DFT results

formula, space group, case, method, cell volume per atom [Å³/atom], measured
AgCu4As3S4, "Pm, no. 6", -1.5% isotropic strain within the (001) plane, DFT (PBE), 19.9, -
ScInAlGaN4, Imma, -1.6% biaxial strain in the (010) plane, PET-OMat-S (machine-learned potential), 10.4, -
Mg3Zn5SSe7, "Pm, no. 6", -, PET-OMat-S (machine-learned potential), 24.4, -
MgCdS2, "R-3m, no. 166", +1.5% isotropic strain within the (0001) plane, PET-OMat-S (machine-learned potential), 19.8, -
In2Ga2AlAs5, Imm2, +3.6% biaxial strain in the (001) plane, DFT (LDA), 25.1, -
GeSi13, R3m, +2.4% biaxial strain in the (0001) plane, PET-OMat-S (machine-learned potential), 21.4, -
IGZO, "R3m, no. 160", +2% [11-20] uniaxial strain, MACE-MPA-0 (machine-learned potential), 12.3, -
scheelite-type potassium perruthenate, -, +4.5% isotropic strain within the (110) plane, DFT (PBEsol), 17.6, unstrained KRuO4 (I41/a): volume = 17.03 Å³/atom (diffraction)
galena (PbS), Fm-3m, at 1.5 GPa, DFT (r2SCAN), 26.0, "PbS (Fm-3m) at ambient pressure: volume = 25.86 Å³/atom (120 K, diffraction)"
HfZr2CN2, "P3m1, no. 156", -, DFT (PBE), 12.3, -
ScGaO3, "R3c, no. 161", -, DFT (PBE), 11.0, -
CaMgTe2, P3m1, +3.6% biaxial strain in the (0001) plane, PET-MAD-S 1.6 (machine-learned potential), 39.6, -